Computed values

1. lithium orthotitanate (Cmcm), Sb dopant on a Ti site, 1 in every 4 substituted: DFT (PBE) unit cell dimension a 8.142 Å, unit cell dimension b 7.421 Å, c-axis lattice parameter 6.194 Å, mean dopant-site bond length (CN = 4) 2.006 Å, ΔV_atom/V_atom 2.216 %
2. CoNi3B2 (Fmm2): DFT (PBE) unit cell dimension a 4.236 Å, unit cell dimension b 7.038 Å, c-axis lattice parameter 7.043 Å, ρ_calc 8.119 g/cm³, mean nearest-neighbour (NN) spacing 2.124 Å, minimum nearest-neighbour distance 2.118 Å
3. Hf3Zr2N5 (C2/m), Ti dopant on a Zr site, 1 in every 6 substituted: r2SCAN meta-GGA unit cell dimension a 5.543 Å, unit cell dimension b 3.206 Å, c-axis lattice parameter 13.21 Å, mean dopant-site bond length (CN = 6) 2.232 Å, ΔV_atom/V_atom -1.262 %
4. Pb3CdS4 (Pmmm), Sb substituting for Pb (site 2 of 2), 8.33% Sb: DFT (PBE) unit cell dimension a 4.125 Å, unit cell dimension b 5.965 Å, c-axis lattice parameter 8.321 Å, mean dopant-site bond length (CN = 6) 2.850 Å, ΔV_atom/V_atom 0.166 %
5. SiO2 (C2), F substituting for O (site 4 of 5), 1 in 16: DFT (PBE) unit cell dimension a 7.847 Å, unit cell dimension b 12.13 Å, c-axis lattice parameter 5.067 Å, mean dopant-site bond length (CN = 2) 1.841 Å, ΔV_atom/V_atom 3.876 %
6. ScNi2 (Fd-3m), Cu substituting for Ni, 1 in 16: r2SCAN meta-GGA unit cell dimension a 6.870 Å, mean dopant-site bond length (CN = 6) 2.434 Å, ΔV_atom/V_atom 0.578 %
7. zinc sulphide (Imm2), P dopant on a S site, doped with 6.25% phosphorus and biaxially strained by +0.75% in the (110) plane: DFT (PBEsol) unit cell dimension a 3.768 Å, unit cell dimension b 3.818 Å, c-axis lattice parameter 5.399 Å, mean dopant-site bond length (CN = 4) 2.292 Å, ΔV_atom/V_atom -0.019 %
8. Sc3In2N5 (C2/m), Cd dopant on an In site, 12.5% Cd-doped: DFT (PBE) unit cell dimension a 10.27 Å, unit cell dimension b 4.589 Å, c-axis lattice parameter 7.275 Å, mean dopant-site bond length (CN = 6) 2.394 Å, ΔV_atom/V_atom 0.240 %
9. In2AlAs2Sb (Imm2), Sn dopant on an In site (next to 4 As), 1 in every 10 substituted: DFT (PBEsol) unit cell dimension a 4.294 Å, unit cell dimension b 4.344 Å, mean dopant-site bond length (CN = 4) 2.663 Å, ΔV_atom/V_atom 1.072 %
10. trinickel silicide (R-3m), Au dopant on a Ni site, doped with 8.33% gold and biaxially strained by +1.2% in the (111) plane: DFT (PBEsol) unit cell dimension a 4.953 Å, c-axis lattice parameter 6.107 Å, mean dopant-site bond length (CN = 12) 2.553 Å, ΔV_atom/V_atom 2.654 %
11. Cd5S2Se2Te (I-4m2): DFT (PBEsol) unit cell dimension a 4.303 Å, c-axis lattice parameter 30.20 Å, ρ_calc 5.416 g/cm³, mean nearest-neighbour (NN) spacing 2.600 Å, minimum nearest-neighbour distance 2.552 Å
12. Re7B3 (P63mc): DFT (PBEsol) unit cell dimension a 7.487 Å, c-axis lattice parameter 4.881 Å [measured: a = 7.5, c = 4.88 Å (hexagonal)]
13. ScAl3N4 (P3m1), Si substituting for Al (site 1 of 3), 1 in 12: DFT (PBEsol) unit cell dimension a 3.179 Å, c-axis lattice parameter 10.31 Å, mean dopant-site bond length (CN = 4) 1.800 Å, ΔV_atom/V_atom -0.687 %
14. MgCd2Zn3O6 (P31m): r2SCAN meta-GGA unit cell dimension a 5.816 Å, c-axis lattice parameter 5.395 Å, ρ_calc 5.687 g/cm³, mean nearest-neighbour (NN) spacing 1.992 Å, minimum nearest-neighbour distance 1.924 Å
15. HfZrS4 (P21/c): DFT (PBEsol) unit cell dimension a 6.753 Å, unit cell dimension b 6.259 Å, c-axis lattice parameter 6.751 Å, ρ_calc 5.098 g/cm³, mean nearest-neighbour (NN) spacing 2.502 Å, ∠(a, c) of the conventional cell 114.7 deg
16. FeCo3 (P4/mmm): DFT (PBE) unit cell dimension a 2.506 Å, c-axis lattice parameter 7.137 Å, ρ_calc 8.621 g/cm³, mean nearest-neighbour (NN) spacing 2.481 Å, minimum nearest-neighbour distance 2.473 Å
17. Al5GaN6 (P31m): r2SCAN meta-GGA unit cell dimension a 5.400 Å, c-axis lattice parameter 5.019 Å, ρ_calc 3.781 g/cm³, mean nearest-neighbour (NN) spacing 1.892 Å, minimum nearest-neighbour distance 1.881 Å
18. K6Cl5Br (P2/m): DFT (PBE) unit cell dimension a 7.851 Å, unit cell dimension b 4.531 Å, c-axis lattice parameter 11.10 Å, ρ_calc 2.068 g/cm³, mean nearest-neighbour (NN) spacing 3.183 Å, ∠(a, c) of the conventional cell 90.01 deg
19. o-hafnia (Pca21): DFT (PBE) unit cell dimension a 5.288 Å, unit cell dimension b 5.069 Å, c-axis lattice parameter 5.100 Å
20. CdZnSeTe (R3m): DFT (PBE) unit cell dimension a 4.379 Å, c-axis lattice parameter 21.41 Å
21. TaNbC2 (P-6m2), Hf substituting for Nb, 1 in 8: r2SCAN meta-GGA unit cell dimension a 3.705 Å, c-axis lattice parameter 4.439 Å, mean dopant-site bond length (CN = 5) 2.207 Å, ΔV_atom/V_atom 0.634 %
22. CdTeMoO6 (P-421m): PBE+D3(BJ) unit cell dimension a 5.297 Å, c-axis lattice parameter 9.078 Å, ρ_calc 5.631 g/cm³, mean nearest-neighbour (NN) spacing 1.877 Å, mean layer spacing 9.078 Å [measured: a = 5.284, c = 9.059 Å (diffraction), density = 5.682 g/cm³ (tetragonal, X-ray density)]
23. Ta3Nb3C2N4 (Cm): DFT (PBEsol) unit cell dimension a 12.09 Å, unit cell dimension b 2.997 Å, c-axis lattice parameter 7.517 Å
24. La3Sn (Pm-3m), Bi dopant on a Sn site, 1 in every 8 substituted: DFT (PBE) unit cell dimension a 5.052 Å, mean dopant-site bond length (CN = 12) 3.600 Å, ΔV_atom/V_atom 0.259 %